Simulation summary

When unstrained CdTe (F-43m) is measured, the volume is 34.01 Å³/atom (diffraction). DFT-PBE predicts that zinc blende cadmium(II) telluride (space group F-43m) (+1.2% (001) biaxial strain) has a volume per atom of 36.5 Å³/atom. vdW-DF-C09 gives ordered Sn0.3Ge0.4Si0.3 (space group Cm) (+3% (11-20) biaxial strain) a volume per atom of 26.9 Å³/atom. In experiments on SiO2 (P3121), the volume is 12.57 Å³/atom (diffraction). DFT (LDA) gives alpha-quartz silicon(IV) oxide (space group P3_121) a volume per atom of 11.8 Å³/atom. DFT-PBE predicts that Ru5Mo (space group P-3m1) has a volume per atom of 14.1 Å³/atom. Experiment gives CaF2 (Fm-3m) a volume of 13.59 Å³/atom (diffraction). DFT (LDA) gives CaF2 (space group Fm-3m) a volume per atom of 12.6 Å³/atom. SevenNet-l3i5 (machine-learned potential) predicts that ordered BaZr0.5Ti0.5O3 (space group Fm-3m) (under an applied pressure of 10 GPa) has a volume per atom of 13.4 Å³/atom. DFT-r2SCAN gives ordered Si0.5Sn0.5 (space group R3m) a volume per atom of 27.2 Å³/atom. PBE+D3(BJ) gives InGaTe2 (space group P-6m2) a volume per atom of 32.3 Å³/atom. CHGNet 0.3.0 (machine-learned potential) predicts that WTiO4 (space group P-42_1m) (+3% (001) biaxial strain) (remark: doubtful: it relaxed to a cell whose proportions differ from the given one's by over 8%) has a volume per atom of 11.9 Å³/atom. DFT-PBE predicts that ZrTaGe2Si2 (space group C2) has a volume per atom of 16.5 Å³/atom. Measurements on V3Pt (Pm-3n) find a volume of 13.89 Å³/atom (diffraction). PET-MAD-S 1.6 (machine-learned potential) predicts that V3Pt (space group Pm-3n) has a volume per atom of 13.7 Å³/atom. DFT-PBE predicts that ordered CuIn0.5Al0.5O2 (space group Imm2) (+0.5% (100) biaxial strain) has a volume per atom of 12.3 Å³/atom.